Simulation summary

Calculations on ordered Mg₀.₅Zn₀.₅SnO₃ [R3] (+1.5% (0001) biaxial strain, out-of-plane dimension fixed) with DFT-PBE yield an average electron effective mass of 0.22 mₑ.

Calculations on Mg2PCl [P-6m2] with DFT (LDA) (remark: doubtful) yield a hole conductivity effective mass (directional harmonic mean) of 0.554 mₑ.

Calculations on Ti₂TaMo₃ [Cmmm] with DFT-PBEsol yield a distance from molybdenum to the furthest atom in its first coordination sphere of 3.196 angstrom.

Calculations on SrTiO₃ [P4/mbm] (-1.6% (110) biaxial strain) with rigid-ion Morse (force field) yield a V/N of 12 Å³/atom. Measurements on unstrained SrTiO3 (Pm-3m) find a volume of 11.91 Å³/atom (diffraction).

With DFT-PBEsol, we obtain for La₂ZnSiO₆ [P4/mmm] (remark: without LO-TO splitting) a top zone-centre optical mode of 891 cm⁻¹.

With WC, we obtain for MnZnTe2 [P-4m2] a net magnetization of 0.0 μB/atom.

Calculations on SrBaRhO₄ [I4mm] (+1.2% (001) biaxial strain) with DFT-PBE (remark: doubtful) yield a mean density of states in a window of roughly ±0.2 eV centred on E_F of 0.560 states/eV per atom, a spin polarization ratio near the Fermi energy of -39.24 % and a highest spin magnetic moment among all atomic sites of 0.565 μB.

With DFT-PBEsol, we obtain for Hf3ZrO8 [P1] (remark: doubtful) a hole conductivity effective mass (directional harmonic mean) of 2.596 mₑ.

Calculations on InAlO3 [Pm-3m] with DFT-PBEsol yield a VRH Poisson's ratio of 0.301, a polycrystalline longitudinal sound velocity of 7.048 km/s, a S-wave velocity of the polycrystalline material of 3.759 km/s and a θ_D^el of 581.4 K.

With PBE+D3(BJ), we obtain for ZrTeSe [P3m1] a crystallographic density D_x of 6.280 g/cm3, an average nearest-neighbor distance of 2.745 angstrom, an a-axis lattice constant of 3.791 angstrom, a unit-cell edge length c of 6.325 angstrom and a ⟨d⟩ from the Zr site to its 6 NNs of 2.783 angstrom.

With DFT-r2SCAN, we obtain for Ba₂FeNbO₆ [P4/mmm] (initial structure: P4/mmm) (remark: not the ground state) a ΔH_f of -2.8 eV atom⁻¹.

With GW (G0W0 from PBE), we obtain for ordered ScAl₀.₅Ga₀.₅O₃ [R3] a theoretical electronic band gap of 6.3 eV.